tetragonal GaAs (space group P4/mmm) was studied in SCAN, where its V/N equals 19.4 Å3/atom. Experiment gives GaAs (F-43m) a volume of 22.59 Å³/atom (diffraction).
AgSn (space group R-3m) was studied in PBEsol, where its V/N equals 21.1 Å3/atom.
Within revPBE, cubic PbTiO3 (space group Pm-3m) is found to have a V/N of 12.8 Å3/atom. Measurements on PbTiO3 (P4mm) find a volume of 12.62 Å³/atom (298 K, diffraction).
rhombohedral Zn2SSe (space group R3m) was studied in PBE, where its V/N equals 21.9 Å3/atom.
wurtzite ZnTe (space group P63mc) was studied in revPBE+D3(BJ), where its V/N equals 27.8 Å3/atom. In experiments on it, the volume is 27.59 Å³/atom (diffraction).
Within LDA, orthorhombic Pb2TiVS6 (space group Pmm2) (under biaxial strain of -0.8% in the (001) plane) is found to have a V/N of 21.4 Å3/atom.
Li2MnF6 (space group P42/mnm) (-0.8% biaxial strain in the (001) plane) was studied in MACE-MPA-0 (machine-learned potential), where its V/N equals 10.8 Å3/atom. Experiment gives unstrained Li2MnF6 (P-3m1) a volume of 10.44 Å³/atom (diffraction).
TbAl4 (space group Imma) (-2% biaxial strain in the (001) plane) was studied in PBEsol, where its V/N equals 17.9 Å3/atom.
Within PBE+D3(BJ), tetragonal CdZnTe2 (space group P-4m2) (under biaxial strain of -2.4% in the (110) plane) is found to have a V/N of 30.7 Å3/atom.
monoclinic TiPtTe4 (space group P2/m) was studied in PBE+D3(BJ), where its V/N equals 25.5 Å3/atom.
Within rev-vdW-DF2, trigonal AlBNSb (space group P3m1) is found to have a V/N of 15.9 Å3/atom.
Within PET-MAD-S 1.6+D3(BJ) (machine-learned potential), orthorhombic MgSnO2 (space group Imma) (pressure: 4 GPa) is found to have a V/N of 14.8 Å3/atom.